Relaxed structures from a DFT study of K on Al's site in Al2O3 (R-3c)

They can include metastable forms and reference structures, such as a clean host or a free molecule. Learned potentials proposed many of the starting structures, and made any amorphous part.

A periodic cell (Al31KO48), relaxed in HSE06 with forces of up to 0.14 eV/Å left:
80
Lattice="-4.7595 -8.2436 0 -9.5189 0 0 -4.7595 -2.7479 -8.6638" pbc="T T T"
Al -14.289 -8.244 -8.479
Al -9.555 -8.138 -8.479
Al -11.791 -4.177 -8.474
Al -7.201 -4.125 -8.417
O -13.477 -9.526 -7.559
O -8.302 -9.203 -7.606
O -11.147 -8.36 -7.572
O -15.923 -8.305 -7.558
O -8.775 -6.711 -7.596
O -10.948 -5.543 -7.592
O -6.199 -5.484 -7.574
O -13.343 -4.735 -7.618
O -8.851 -4.236 -7.592
O -11.203 -2.64 -7.575
O -6.819 -2.608 -7.605
O -13.52 -6.805 -7.538
K -4.672 -2.776 -7.276
Al -11.86 -6.898 -6.694
Al -7.155 -6.837 -6.711
Al -9.512 -2.728 -6.735
Al -9.523 -5.482 -6.255
Al -11.872 -9.651 -6.226
Al -14.303 -5.521 -6.155
Al -16.63 -9.642 -6.143
O -14.991 -9.73 -5.382
O -12.618 -8.14 -5.392
O -7.851 -8.121 -5.382
O -15.204 -6.905 -5.392
O -10.428 -6.864 -5.403
O -12.614 -5.64 -5.377
O -7.87 -5.61 -5.412
O -10.248 -4.012 -5.41
O -8.089 -2.753 -5.385
O -10.304 -9.673 -5.331
O -5.499 -4.118 -5.32
O -12.715 -2.726 -5.306
Al -14.259 -8.259 -4.554
Al -9.525 -8.257 -4.573
Al -11.889 -4.126 -4.561
Al -7.13 -4.127 -4.576
Al -4.756 -2.753 -4.244
Al -11.895 -6.872 -4.074
Al -7.142 -6.886 -4.072
Al -9.511 -2.759 -4.083
O -8.801 -6.983 -3.259
O -11.155 -5.38 -3.253
O -8.593 -4.144 -3.256
O -3.818 -4.113 -3.255
O -6.402 -2.889 -3.265
O -4.051 -1.265 -3.254
O -6.209 -8.251 -3.222
O -11.007 -8.225 -3.193
O -13.55 -6.995 -3.227
O -6.416 -5.432 -3.199
O -11.124 -2.853 -3.184
O -8.789 -1.261 -3.228
Al -7.132 -1.424 -2.453
Al -9.511 -5.508 -2.439
Al -4.732 -5.48 -2.441
Al -2.414 -1.369 -2.42
Al -9.527 -8.258 -1.965
Al -11.906 -4.108 -1.957
Al -7.126 -4.144 -1.959
Al -14.288 -8.24 -1.92
O -7.863 -2.668 -1.151
O -7.902 -8.358 -1.144
O -10.244 -6.76 -1.104
O -12.803 -5.485 -1.145
O -8.069 -5.498 -1.088
O -10.253 -4.259 -1.085
O -5.475 -4.223 -1.101
O -3.098 -2.63 -1.079
O -5.682 -1.389 -1.096
O -12.672 -8.38 -0.988
O -5.461 -6.775 -0.998
O -10.428 -1.34 -1.01
Al -11.859 -6.87 -0.314
Al -9.55 -2.783 -0.33
Al -7.202 -6.886 -0.226
Al -4.739 -2.743 -0.246
